* Hf3C2N (P-3m1): rVV10 average volume per atom 13 A^3/atom
* Cu2SnTe3 (copper tin telluride) (Imm2), (001) biaxial strain, ε = +1.6%: LAK electronic DOS in a window of about ±0.2 eV centered on the Fermi energy 0.080 states/eV per atom
* Hf-Cr compound Hf4Cr (I4/m): MACE-MPA-0 (machine-learned potential) Hill shear modulus 24.60 GPa, VRH-averaged elastic modulus E 68.37 GPa, C11 150.0 GPa, C12 74.45 GPa, C13 83.13 GPa, C33 146.2 GPa
* Ca6ZrSe8 (calcium zirconium selenide) (Fm-3m): r²SCAN+D3(BJ)-ATM average electron effective mass 0.68 m_0
* LaAlGe (I41md): DFT-PBEsol average volume per atom 23 A^3/atom [measured: volume = 23.23 Å³/atom (diffraction)]
* NiTa7 (P4/mmm), on the lattice of TiTa7: SOGGA electronic DOS in a window of about ±0.2 eV centered on the Fermi energy 0.747 states/eV per atom
* FeSi2 (P4/mmm), -1.6% biaxial strain in the (001) plane: DFT (LDA) electronic DOS in a window of about ±0.2 eV centered on the Fermi energy 0.370 states/eV per atom, average vF 2.713 10⁵ m/s, strain-induced change in total energy 8.462 meV per atom, average of the two in-plane principal stresses (tension taken as positive) -7.179 GPa
* Ti-Pt compound TiPt2 (I4/mmm): HISS calculated band gap 0.0 eV
* ScPtCoIn (F-43m): PET-OMat-S (machine-learned potential) formation enthalpy -0.6 eV/atom
* CuZrSe2 (copper zirconium selenide) (P-3m1): HISS average volume per atom 19 A^3/atom
* MgCd5Ir4Ag2 (I4/mmm): DFT-PBEsol electronic DOS in a window of about ±0.4 eV centered on the Fermi energy 0.549 states/eV per atom, Hill shear modulus 42.83 GPa, VRH-averaged elastic modulus E 116.9 GPa, highest Γ-point phonon frequency of the simulation cell 294.5 1/cm, energy relative to the composition-weighted average of Mg3Ir2Ag and Cd3Ir2Ag in their P4/mmm forms -9.402 meV per atom, VRH Poisson's ratio 0.364
* Mg4SSe3 (R3m): DFT-HSE06 calculated smallest direct gap 3.655 eV